DFT results

Calculations on K4ZnAs2 (R-3m) (at 1 GPa) with TASK yield an electron band mass of 0.37 mₑ. Calculations on rutile SnO2 (P4_2/mnm) ((001) biaxial strain, ε = +0.75%) with LDA (VWN) yield a theoretical bandgap energy of 0.74 eV. Measurements on unstrained SnO2 (P42/mnm) find a band gap of 3.6 eV (300 K, optical). Calculations on α-alane (AlH3) (at p = 15 GPa) with DFT (PBEsol) yield an electron band mass of 0.33 mₑ. Calculations on Ta2CoNi (Pmmm) with DFT (PBE) (remark: doubtful: it includes the strain energy of another functional's geometry) yield an E_f of -0.13 eV/atom. Calculations on tetragonal ordered AlP0.5Sb0.5 (P-4m2) (+2% uniaxial deformation along [100]) with PBE+D3(BJ) yield a volume per atom of 24.5 Å³/atom. Calculations on trigonal ordered ZnS0.5Se0.5 (P3m1) ((0001) biaxial strain, ε = +1.6%) with Stillinger-Weber (force field) yield a strain-induced change in total energy of 4.504 meV atom⁻¹ and an average in-plane stress (σxx + σyy)/2 (tensile > 0) of 2.086 GPa. Calculations on LiO3Br (R3m) with DFT (PBEsol) yield an electron band mass of 0.82 mₑ. Calculations on wurtzite SiC ((0001) biaxial strain, ε = +1%) with PBEsol+D3(BJ) yield a theoretical bandgap energy of 2.18 eV. Experiment gives unstrained SiC (2H, P63mc) a band gap of 3.2 eV. Calculations on wurtzite ZnO (P63mc) (+0.75% uniaxial strain along [0001]) with Tersoff (force field) yield a lowest Γ-point phonon frequency excluding acoustic modes (imaginary reported as negative) of 91.89 1/cm. With PET-OMat-S (machine-learned potential), we obtain for AlInN2 (R-3m) an E_f of -0.37 eV/atom. With DFT (PBEsol), we obtain for antiperovskite K3BrO (using the K3AuO cell parameters) a theoretical bandgap energy of 0.88 eV. Calculations on rhombohedral CsO3Cl (R3m) with GW (G₀W₀@PBE) (remark: doubtful: the step to a band edge, which was taken from another method's bands, may not hold here) yield a theoretical direct gap Eg,dir of 8.747 eV.